compound, symmetry, theory, result, expt.
Co3Fe2Ge, P-3m1, r2SCAN + spin-orbit coupling, spin magnetization μ₀M 1.83 T, -
GaZn3Mg3, C2/m, DFT-r2SCAN, optical reflectivity R at 450 nm 80 %; optical reflectivity R at 550 nm 78 %; optical reflectivity R at 633 nm 76 %; optical reflectivity R at 650 nm 76 %, -
SnGa6Mg, Amm2, DFT-r2SCAN, L* value 95; colour parameter a* 0.00; b* value 0.00; CIELAB chroma 0.00, -
Ni6RhIr, P-6m2, DFT-r2SCAN, "normalized volume derivative of the magnetic moment, (V/M)(dM/dV) 0.68; hydrostatic bulk modulus 236 GPa", -
SrCrCuAs2, I-4m2, DFT-r2SCAN, unscreened plasma energy of the conduction electrons 2.97 eV; lowest bare plasma energy over all polarisations 2.50 eV; lowest volume plasmon energy Ep 14.79 eV; solar absorptivity of the opaque material 63 %; visible light transmittance of a 10 nm film 46 %; width of the energy range where the principal components of Re ε differ in sign 0.00 eV, -
MoPbLi2Cl8, P-1, r2SCAN+U+rVV10, hole mass parallel to the c-axis 0.86 m0; m* of holes at 18° from the normal to (100) 4.6 m0; mh* at 26° from [110] 6.8 m0, -
C12H6Br4, C2/c, r2SCAN+rVV10, D_calc 2.51 g cm⁻³, -
CeAgNaCl6, P-31c, r2SCAN+rVV10, effective hole mass parallel to the ab plane 15 m0; hole mass parallel to the c-axis 28 m0, -
CaSO4, P6_222, DFT-HSE06, calculated minimum direct band gap 7.60 eV; calculated SOC-corrected band gap 7.60 eV, -
Rb2AcUTe4, P2/m, DFT-HSE06, calculated minimum direct band gap 1.37 eV, -
Ga2ZnTe4, I-42m, r2SCAN+rVV10, bulk modulus K 39 GPa, "Ga2ZnTe4 (alloy, I-42m): bulk modulus = 39.8 GPa (295 K, diamond-anvil X-ray diffraction to 12.1 GPa)"
C16H10N2OS, P-1, r2SCAN+rVV10, B/G ratio 3.06; longitudinal elastic wave velocity (vl) 3.53 km s⁻¹; shear wave velocity 1.68 km s⁻¹; average sound velocity 1.89 km s⁻¹; θ_Debye 257 K; theoretical minimum κL 0.80 W/m·K, -
Ru2InP, Pmmn, DFT-r2SCAN, σ_abs/V for a small spherical nanoparticle in water at λ = 400–700 nm 11 μm²/μm³; σ_abs/V for a small spherical nanoparticle in water at λ = 700–1350 nm 5.6 μm²/μm³, -
KCs4H3F2, Immm, r2SCAN+rVV10, shortest K–F distance 2.75 Å; shortest Cs–H distance 2.98 Å, -
Al12RhSc4, Im-3m, DFT-r2SCAN, principal component of the electric field gradient at the scandium site 1.91 ×10²¹ V/m²; asymmetry parameter of the electric field gradient at Sc 0.00; size of the Sc NMR quadrupolar coupling CQ 10.1 MHz; highest nuclear quadrupole resonance frequency of scandium 2.17 MHz; principal component of the electric field gradient at the rhodium site 0.00 ×10²¹ V/m², -
CdPbRb2Br6, Fm-3m, r2SCAN+rVV10, shortest Cd–Br distance 2.73 Å; shortest Pb–Br distance 2.93 Å; shortest Rb–Br distance 4.00 Å, -